- ZrTiMo2Si4 (Pmm2), +1% uniaxial strain along [001]: DFT-r2SCAN a-axis lattice constant 3.043 angstrom, b 7.816 angstrom, c lattice constant 5.331 angstrom, density 5.808 g/cc, average nearest-neighbor distance 2.569 angstrom, minimum first-shell coordination distance d_min of Mo 2.496 angstrom
- Pb2ZrSnO6 (Amm2): DFT-PBEsol a-axis lattice constant 4.127 angstrom, b 8.210 angstrom, c lattice constant 8.303 angstrom, density 8.503 g/cc, average nearest-neighbor distance 2.137 angstrom
- gamma-TaNO, -1.6% uniaxial strain parallel to [100]: DFT-PBEsol a-axis lattice constant 12.85 angstrom, b 3.890 angstrom, c lattice constant 6.710 angstrom, density 8.751 g/cc, average nearest-neighbor distance 1.945 angstrom, minimum first-shell coordination distance d_min of O 1.913 angstrom [experimental value: TaNO (C2/m): a = 12.931, b = 3.874, c = 6.698 Å (powder X-ray diffraction, on the paper's own axes)]
- In3PAsSb (Cm), -1.2% biaxial strain in the (100) plane: DFT-PBEsol a-axis lattice constant 14.49 angstrom, b 4.291 angstrom, c lattice constant 6.068 angstrom, density 5.546 g/cc, average nearest-neighbor distance 2.593 angstrom, minimum first-shell coordination distance d_min of Sb 2.754 angstrom
- WMoSi4 (P2): DFT-PBEsol a-axis lattice constant 4.574 angstrom, b 6.590 angstrom, c lattice constant 7.931 angstrom, density 8.171 g/cc, average nearest-neighbor distance 2.555 angstrom, lattice parameter β (conventional cell) 90.02 deg
- Eu3Ag8Sn3 (Pnnm): PBE+U a-axis lattice constant 9.816 angstrom, b 14.31 angstrom, c lattice constant 4.796 angstrom
- Pb3SnSTe3 (P4/mmm), (001) in-plane biaxial strain of -0.5%: DFT-PBEsol a-axis lattice constant 4.420 angstrom, c lattice constant 12.56 angstrom, density 7.818 g/cc, average nearest-neighbor distance 3.050 angstrom, minimum first-shell coordination distance d_min of Pb 2.949 angstrom, maximum first-shell bond length around lead 3.332 angstrom
- gamma-tungsten trioxide: DFT-PBE a-axis lattice constant 7.738 angstrom, b 7.553 angstrom, c lattice constant 7.859 angstrom, density 6.705 g/cc, average nearest-neighbor distance 1.819 angstrom, lattice parameter β (conventional cell) 90.01 deg [experimental value: a = 7.297, b = 7.528, c = 7.68 Å (monoclinic, powder, P21/n setting, XRD Rietveld refinement, on the paper's own axes), density 7.16 g/cm³]